Computed values

cubic trizirconium tetranitride, ε_biax = +1% in the (110) plane
functional: PBEsol
remark: without LO-TO splitting
highest optical phonon frequency at Γ: 646 cm^-1

Cu2HgZrSe2Te2 (Fmm2), +1% biaxial strain in the (100) plane
functional: r2SCAN
longest Se bond length in the first coordination shell: 2.760 Å
strain perpendicular to the (100) plane: -1.062 %

rhombohedral Pt₃CoCa₂ (R3̄m, no. 166)
functional: SCAN+rVV10
remark: not the ground state
formation enthalpy: -0.95 eV per atom

α-PbO2-type GeO2 (Pbcn), +1.5% biaxial strain in the (001) plane
functional: PBEsol
remark: without LO-TO splitting
highest optical phonon frequency at Γ: 756 cm^-1
observed: unstrained GeO2 (rutile-type, P42/mnm): highest zone-centre phonon 873 cm⁻¹ (300 K, micro-Raman spectroscopy)

trigonal ZnBa₂H₆ (P3̄m1, no. 164), (0001) in-plane biaxial strain of +2.4%, no out-of-plane cell relaxation
functional: r2SCAN
min. optical phonon freq. at Γ (imag. as negative): 93.47 cm^-1
ε∞ (isotropic average): 5.133
long-wavelength index of refraction (isotropic average): 2.266

Fe2MnCo5Al4 (I4/mmm)
functional: BLYP
DOS near EF (about ±0.4 eV): 0.711 states/eV per atom
spin polarisation of the electronic states near the Fermi level: -42.78 %
maximum local spin moment: 2.750 Bohr magnetons

cubic In₂Ge₂Te₇ (Fd3̄m, no. 227)
functional: HSE06
average volume per atom: 31.5 Å^3/atom

PtSb2 (Fm-3m)
functional: HSE06
min. optical phonon freq. at Γ (imag. as negative): 110.5 cm^-1

orthorhombic ZnAu₂Sr₂Si₅ (Amm2, no. 38), [100] axis strained uniaxially by +1%
functional: r2SCAN
remark: without LO-TO splitting
highest optical phonon frequency at Γ: 351 cm^-1

Cr3Si-type RhNb₃, ε_biax = +0.75% in the (001) plane
functional: PBEsol
calculated band gap: 0.00 eV
observed: unstrained RhNb3 (A15, Pm-3n): band gap 0 eV (a metal, no gap)

cubic ZnAg₂Mg (Fm3̄m, no. 225)
functional: PET-OMAD-S (machine-learned potential)
remark: without LO-TO splitting
highest optical phonon frequency at Γ: 249 cm^-1

L21 AlCo₂Mn, ε_biax = -1.2% in the (111) plane
functional: PBEsol
DOS near EF (about ±0.2 eV): 0.497 states/eV per atom
Fermi velocity averaged over the Fermi surface: 1.643 10⁵ m/s
spin polarisation of the electronic states near the Fermi level: 88.19 %
maximum local spin moment: 2.557 Bohr magnetons
elastic strain energy: 5.035 meV/atom
average in-plane normal stress (+ tensile, − compressive): -6.222 GPa

trigonal GaCdCrF₆ (P312, no. 149)
functional: SevenNet-l3i5 (machine-learned potential)
arithmetic mean of the Voigt and Reuss shear moduli: 9.43 GPa
Young's modulus (Voigt–Reuss–Hill average): 25.62 GPa
C11: 73.60 GPa
C12: 54.22 GPa
C13: 22.58 GPa
C33: 20.15 GPa

rhombohedral magnesium carbodiimide (R3̄m, no. 166), [0001] axis strained uniaxially by +2%
functional: TASK
calculated lowest direct bandgap: 6.134 eV

γ-titanium monoaluminide
functional: PBEsol+DMFT
largest lasting magnetic moment of any d shell in the paramagnetic regime: 0.308 Bohr magnetons
maximum short-time (τ = 0) d-shell moment: 1.661 Bohr magnetons
quasiparticle mass renormalization: 1.310

TlK4CuO2S (P4/mmm)
functional: MACE-MPA-0 (machine-learned potential)
arithmetic mean of the Voigt and Reuss shear moduli: 8.07 GPa
Young's modulus (Voigt–Reuss–Hill average): 21.75 GPa
C11: 38.65 GPa
C12: 6.63 GPa
C13: 19.22 GPa
C33: 60.74 GPa